DFT (PBE) run on tetragonal SrBeO₂ in I-42d finished: bulk elastic modulus = 117 GPa
r2SCAN meta-GGA run on Na6Fe4O9 in C2 finished: atomic volume = 13.0 Å³/atom
r2SCAN meta-GGA run on tetragonal EuBi₂ in I4₁/amd finished: shear elastic modulus = 21 GPa, Young's modulus = 53 GPa
r2SCAN meta-GGA run on trigonal Li₅TlS₄ in P-3m1 finished: atomic volume = 18.7 Å³/atom
HSE06 hybrid DFT run on tetragonal KIO₄ (potassium periodate) in I4₁/a finished: net magnetization = 0.00 μ_B/atom
r2SCAN meta-GGA run on rhombohedral La₂Ir₅B₂ in R-3m finished: theoretical density = 14.77 g cm⁻³, energy above the lowest-energy combination of other phases = -18 meV/atom, atomisation energy per atom = 6.98 eV per atom, density of states at the Fermi energy = 0.29 per eV per atom
r2SCAN meta-GGA run on 3R-cuprous aluminate finished: atomic volume = 9.9 Å³/atom; vs observed: volume = 10.04 Å³/atom (diffraction)
r2SCAN meta-GGA run on Ba3Pb2Bi2O12 in P4/mmm finished: atomic volume = 16.1 Å³/atom
r2SCAN meta-GGA run on hexagonal Hf₂Fe₃Zn in P6₃/mmc finished: atomic volume = 14.7 Å³/atom
HSE06 hybrid DFT run on orthorhombic AlIrS₃ in Pna2₁ finished: calculated E_g^dir = 2.48 eV
r2SCAN meta-GGA run on orthorhombic CsMn₂AsS in Cmcm finished: atomic volume = 25.8 Å³/atom
DFT (PBE) run on Ta4WOsB4 in P4/mnc finished: net magnetization = 0.00 μ_B/atom